LDA run on hcp Rh (space group P63/mmc) finished: average DOS within approximately ±0.2 eV of the Fermi level = 1.536 states/eV per atom, mean Fermi velocity ⟨vF⟩ = 4.290 10⁵ m/s
r2SCAN+D3(BJ) run on Hf3TiS8 (space group P2/m), sheet, 1 layer finished: formation energy per atom = -1.72 eV atom⁻¹
PW91 run on LaCe7 (space group Fm-3m) (remark: doubtful: it includes the strain energy of another functional's geometry) finished: enthalpy of mixing ΔH_mix with respect to pure Fm-3m cerium and Fm-3m lanthanum = 39.46 meV atom⁻¹
PBEsol run on monoclinic CdZn5S4Te2 (space group Cm) (remark: doubtful) finished: mh* (harmonic average over directions) = 0.537 m0
PBE run on orthorhombic Ga2AlAs3(0 1 0) (space group Imm2), 6.1 Å film finished: electron affinity χ = 4.85 eV
HSE06@PBE run on monoclinic WSSe (space group C2/m), two-dimensional (2D) nanosheet, 1 layer finished: theoretical direct band gap = 2.224 eV [experimental value: WSSe (alloy, P63/mmc): optical gap = 1.77 eV (1 layer, micro-photoluminescence peak)]
r2SCAN run on Hg2ZnTeS2 (space group Imm2) finished: mean atomic volume = 26.6 Å3/atom
vdW-DF run on Mo3TaS6Se2 (space group P3m1), neutral Se-on-S antisite (site 1 of 6), 36-atom cell finished: average DOS within approximately ±0.4 eV of the Fermi level = 0.179 states/eV per atom
r2SCAN+D3(BJ) run on K6Si2O7 (space group P21/c), neutral H interstitial, 30-atom cell, from the pure elements (remark: doubtful: it includes the strain energy of another functional's geometry) finished: formation energy = 2.17 eV
r2SCAN run on C15 ScAl2 (space group Fd-3m) finished: mean atomic volume = 18.0 Å3/atom
PBE run on orthorhombic TaVO5(1 0 0) (space group Pmn21), 3.8 Å film finished: ionization energy = 6.95 eV
PBEsol run on NaCl-type HfC(0 0 1), 6.9 Å film finished: average distance from each atom to its closest neighbor = 2.262 angstrom, film thickness measured between the outermost atomic centers = 4.600 angstrom, minimum atomic pair distance r_min = 2.224 angstrom
PBEsol run on trigonal ScInGa2O6 (space group P-3m1) finished: electron band mass = 0.30 m0
PBEsol run on trigonal In2AlSb3(11-20) (space group P3m1), 4.5 Å film finished: electron affinity χ = 3.77 eV
PBEsol run on tetragonal HfO2(1 0 1), 8.8 Å film finished: average distance from each atom to its closest neighbor = 2.079 angstrom, film thickness measured between the outermost atomic centers = 7.444 angstrom, minimum atomic pair distance r_min = 2.050 angstrom
PBE run on Nb3Al5 (space group Pmmm), neutral Al vacancy (site 2 of 4), 32-atom cell finished: average DOS within approximately ±0.4 eV of the Fermi level = 0.497 states/eV per atom
PBE run on Sc2BC2, film, in (110) orientation,, about 9 Å thick, with Li for the outermost Sc finished: theoretical Eg = 0.00 eV
r2SCAN+D3(BJ) run on CdI2-type HfS2, two-dimensional (2D) nanosheet, 2 layers finished: electron affinity χ = 5.09 eV
r2SCAN run on trigonal MgHg2STe2(11-20) (space group P3m1), 8.9 Å film finished: ionization energy = 5.64 eV
vdW-DF-cx run on hexagonal WVS4 (space group P-6m2), Fe_W center, 1 in 4 finished: average DOS within approximately ±0.4 eV of the Fermi level = 0.515 states/eV per atom, spin polarization near the Fermi level = 13.29 %, cell spin magnetic moment = 2.575 μ_B, highest spin moment of any atom = 1.245 μ_B
PBE run on tetragonal CoAgAl2(1 1 0) (space group P4/mmm), 8.1 Å film finished: magnetic moment = 0.00 Bohr magnetons per atom
PBE run on FeCoNi (space group P2/m) finished: average DOS within approximately ±0.2 eV of the Fermi level = 0.841 states/eV per atom, spin polarization near the Fermi level = -63.75 %, highest spin moment of any atom = 2.726 μ_B
LDA run on cubic ordered PbTe0.75S0.25 (space group Pm-3m) finished: mean atomic volume = 30.3 Å3/atom
PET-OMat-S (machine-learned potential) run on perovskite KMgF3, neutral Va_Mg center, 40-atom cell, from the pure elements finished: formation energy = 12.32 eV
PET-MAD-S 1.6 (machine-learned potential) run on HgZnSSe (space group P3m1), (11-20) surface, 8.0 Å film finished: surface formation energy = 0.17 J/m²
PBEsol run on monoclinic CoNiGeSi(0 0 1) (space group P21/m), 5.9 Å film finished: electron work function = 4.36 eV
PBEsol run on monoclinic ordered Si0.5Ge0.5 (space group Cm), As_Ge center (site 5 of 5), 1 in 15 finished: substitution energy = 0.54 eV
PBE+D3(BJ) run on tetragonal Cu15Al4 (space group P4/mmm), Zn_Al center (site 2 of 2), 25% Zn finished: average DOS within approximately ±0.4 eV of the Fermi level = 0.299 states/eV per atom
PBE run on monoclinic LiAsSe2 (space group Cc) finished: average bond length from As to its 3 closest atoms = 2.477 angstrom
r2SCAN run on K (space group Im-3m), (001) surface, 10.4 Å film finished: film thickness measured between the outermost atomic centers = 8.142 angstrom
PBEsol run on trigonal ordered Cd0.25Zn0.75O(11-20) (space group P3m1), 8.2 Å film finished: electron affinity χ = 4.94 eV
PBE+D3(BJ) run on trigonal ordered InSe0.5S0.5 (space group P-3m1), neutral In_S center, under -1.5% of biaxial strain in the (0001) plane, 32-atom cell finished: theoretical largest energy gap near the Fermi level = 0.476 eV, theoretical energy gap between occupied and unoccupied states = 0.000 eV